Computed values

Task: estimate the BLYP result for CdCl2-type NiCl2 (space group R-3m, rhombohedral) (remark: it relaxed far from the starting structure).
Answer: static dielectric constant κ 4

Measurements on Al3Pt2 (P-3m1) find a formation enthalpy of -475 kJ/mol (quoted from the de Boer and Pretorius compilations).
Task: estimate the PET-OMATPES (a learned potential that was trained on r2SCAN), at its own relaxed structure and not DFT's result for Al3Pt2 (space group P-3m1, trigonal).
Answer: formation energy -1.1 eV/atom

Experiment gives Cd (P63/mmc) a bulk modulus of 46 GPa (hcp, polycrystal, 300 K, isothermal, third-order Birch-Murnaghan fit, high-pressure x-ray diffraction).
Task: estimate the LDA result for hcp Cd (space group P63/mmc, hexagonal).
Answer: bulk elastic modulus 68 GPa

Q: What does r2SCAN+D4 give for C14 Os2Y?
A: The magnetic moment per atom is 0.0 μB/atom.

Task: estimate the PBE0 result for triclinic TlSbS2.
Answer: formation energy -0.4 eV/atom

In experiments on SnAg8Se6 (Pmn21), a = 11.07 Å (β', 298 K, on the paper's own axes).
Task: estimate the SCAN result for SnAg8Se6 (space group Pmn21, orthorhombic) (remark: it relaxed far from the starting structure).
Answer: a-axis length 8.027 angstrom, lattice parameter b 7.805 angstrom and cell parameter along the c axis 11.022 angstrom

In the lab, Al2MgO4 (Fd-3m) shows a C44 of 154 GPa (spinel, single crystal, 298 K, adiabatic).
Q: What does AM05 give for normal spinel Al2MgO4?
A: The elastic stiffness c33 is 263 GPa, the elastic stiffness c44 is 143 GPa and the elastic stiffness c66 is 143 GPa.

As measured, GdNi (Cmcm) has an ordered moment of 0.12 μB (for Ni, roughly, spin and orbital parts together, opposite to the Gd moments, at 25 K, by x-ray magnetic circular dichroism, on a polycrystal).
Task: estimate the B3LYP result for GdNi (space group Cmcm).
Answer: m_spin(Gd) 7.10 μ_B and m_spin(Ni) 0.09 μ_B

In the lab, Bi2Te3 (R-3m) shows a band gap of 0.15 eV (300 K).
Task: estimate the HSE result for rhombohedral Bi2Te3 (space group R-3m).
Answer: computed band gap 1.1 eV

In the lab, OsSi (P213) shows a = 4.729 Å (cubic FeSi type, 300 K).
Task: estimate the revPBE result for FeSi-type OsSi (space group P213).
Answer: a-axis length 4.803 angstrom

Task: estimate the an optimally tuned hybrid with spin-orbit coupling result for Ba4B11O20F (space group Cmc21, orthorhombic) (at the r2SCAN geometry).
Answer: computed smallest direct gap 8.54 eV

Q: What does r²SCAN give for CsCl-type RhHo (remark: 4f moments left out)?
A: The m_spin(Rh) is 0.00 μ_B.

In the lab, Be2BO4H (Pbca) shows a refractive index of 1.59 (hambergite, at 589 nm, mean refractive index) and a size of the birefringence of 0.072 (hambergite, single crystal, at 589 nm).
Task: estimate the RPBE result for Be2BO4H (space group Pbca, orthorhombic) (remark: of the electrons alone, at long wavelengths).
Answer: refractive index n 1.60 and birefringence Δn 0.0818

In experiments on Al5Co2 (P63/mmc), the volume is 13.67 Å³/atom (diffraction).
Q: What does MS2 give for Al5Co2 (space group P63/mmc, hexagonal)?
A: The cell volume per atom is 13 Å³ per atom.

Task: estimate the GGA-PBE result for Na2Ti3O7 (space group P21/m) (remark: without LO-TO splitting).
Answer: highest optical phonon frequency at Γ 871 cm-1

Experimentally, Sb2S3 (Pnma) has a smallest direct gap of 1.72 eV (single crystal, direct, optical absorption).
Q: What does r2SCAN0 give for stibnite Sb2S3 (space group Pnma)?
A: The computed smallest direct gap is 2.84 eV.

Experiment gives K2Mg(CO3)2 (R-3m) a bulk modulus of 57 GPa (single crystal, synchrotron single-crystal XRD in a diamond-anvil cell).
Q: What does HSE06+D3, Reuss's bound, as under hydrostatic pressure give for K2Mg(CO3)2 (space group R-3m)?
A: The bulk elastic modulus is 58 GPa.

Q: What does PBEsol+U give for Cr2Ba3O8 (space group R-3m, rhombohedral) (remark: on the crystal relaxed again in that, with a U of 2.8 eV on Cr)?
A: The high-frequency dielectric constant ε∞ is 5.24.

Q: What does r²SCAN give for Mo2FeBi3O12 (space group C2/c, monoclinic) (remark: in its own antiferromagnetic order)?
A: The magnetic moment per atom is 0.0 μB/atom.

As measured, Er (P63/mmc) has a C33 of 84.7 GPa (hexagonal, single crystal, 298 K) and a C44 of 27.4 GPa (295 K, measured values compiled by Hearmon).
Task: estimate the r2SCAN+rVV10 result for Er (space group P63/mmc).
Answer: elastic stiffness c33 91.7 GPa, elastic stiffness c44 31.9 GPa and elastic stiffness c66 30.3 GPa

Task: estimate the r2SCAN+D3 result for VLaI5O16 (space group P21/c, monoclinic).
Answer: a-axis length 7.453 angstrom, lattice parameter b 18.014 angstrom, cell parameter along the c axis 12.589 angstrom and crystallographic angle β 124.24 deg

Measurements on CdGeAs2 (I-42d) find a longitudinal speed of sound of 3.78 km/s and a Debye temperature of 257 K (chalcopyrite, 4.2 K, from elastic constants).
Q: What does optB86b-vdW give for chalcopyrite CdGeAs2 (space group I-42d, tetragonal)?
A: The longitudinal velocity of sound is 4.13 km s⁻¹, the transverse sound velocity is 2.23 km s⁻¹ and the θD is 249 K.

Q: What does BLYP give for B19 PdTi?
A: The magnetic moment per atom is 0.0 μB/atom.

Task: estimate the HSE06+D3 result for C15 V2Zr.
Answer: magnetic moment per atom 0.1 μB/atom

Task: estimate the SCAN result for rocksalt UN.
Answer: magnetic moment per atom 0.7 μB/atom

Task: estimate the r2SCAN+rVV10 result for Tl2SeO4 (space group Pnma).
Answer: polycrystalline shear modulus G 9.48 GPa, Young's modulus (isotropic average) 25.9 GPa, aggregate Poisson's ratio 0.367, elastic stiffness c11 53.3 GPa, elastic stiffness c12 27.0 GPa and elastic stiffness c13 20.5 GPa

Task: estimate the r2SCAN+D3 result for Ti4CdCu3O12 (space group Im-3, cubic).
Answer: m_spin(Cu) 0.64 μ_B

As measured, RhSi (P213) has a formation enthalpy of -122.17 kJ/mol.
Q: What does GGA-PBEsol give for RhSi (space group P21/c, monoclinic)?
A: The formation energy is -0.9 eV/atom.

Q: What does RPBE give for Mg4Nb2O9 (space group P-3c1)?
A: The high-frequency dielectric constant ε∞ is 4.01.

As measured, CsF (Fm-3m) has a = 6.02 Å (NaCl structure, 293 K).
Task: estimate the r2SCAN+D3 result for NaCl-type CsF.
Answer: a-axis length 5.981 angstrom

Task: estimate the HSE result for brown phase CuNd2BaO5 (r2SCAN-D4 optimized structure) (remark: on the structure from r²SCAN+D4).
Answer: high-frequency dielectric constant ε∞ 4.44

Task: estimate the HSE result for WCl4 (space group C2/m, monoclinic).
Answer: magnetic moment per atom 0.0 μB/atom